Simulation summary

When TiPtSi (Pnma) is calculated with r2SCAN, the lattice parameter along the a axis is 6.356 Å, the length of lattice vector b is 3.795 Å, the lattice parameter c is 7.351 Å, the volumetric mass density is 10.15 g/cm3, the mean NN distance is 2.470 Å and the minimum Pt–neighbor distance d_min is 2.387 Å. When it is measured, a = 6.336, b = 3.802, c = 7.337 Å (powder XRD, on the paper's own axes).

When AuAgMg₂S₄ (Cmmm) is calculated with MACE-MPA-0 (machine-learned potential), the lowest zone-centre optic mode frequency (negative when imaginary) is 42.80 cm-1.

When GaBi (I4/m) (at 3 GPa) is calculated with r2SCAN, the volume change is -5.431 %.

When Bi₄Sr₄K₂RbCs (I4mm) ((001)-plane biaxial strain: -1.6%) is calculated with r2SCAN, the median ħω of optical transitions is 3.353 eV, the ΔE vs. the undeformed cell is 1.928 meV/atom and the mean in-plane stress σ_∥ (positive = tensile) is -0.386 GPa.

When Ga₂Pt₃ (P3̄m1) is calculated with HSE06 (remark: doubtful: it includes the strain energy of another functional's geometry), the ΔH_f is -0.6 eV per atom.

We ran HSE12s+SOC on Zr₅Se₆Te₄ (P3̄m1) and found that its N(E) within ~0.4 eV of E_F is 0.191 states/eV per atom.

We ran HSE06 on LiB₃S₅ (P1) and found that its mean atomic volume is 18 Å³/atom.

When Ag₃Cu₂Pd₂ (Cm) (+3% equibiaxial strain in (010), other strain components zero) is calculated with EAM (force field), the ΔE vs. the undeformed cell is 20.91 meV/atom and the mean in-plane stress σ_∥ (positive = tensile) is 6.750 GPa.

When Ni3Ag2Cu2 (C2/m) is calculated with MACE-MPA-0 (machine-learned potential), the mean atomic volume is 13 Å³/atom.

When MgCd6Se5Te2 (R3m) is calculated with HSE06, the mean atomic volume is 30 Å³/atom.

We ran DD-r2SCANH on CHN₅O₃ (Cc) (ε_[001] = -2.4%, uniaxial) and found that its computed E_gap is 7.1 eV.

We ran PET-MAD-S 1.6 (machine-learned potential) on CaZnSSe (R3m) (remark: without LO-TO splitting) and found that its maximum zone-center phonon frequency (no LO-TO splitting) is 301 cm-1.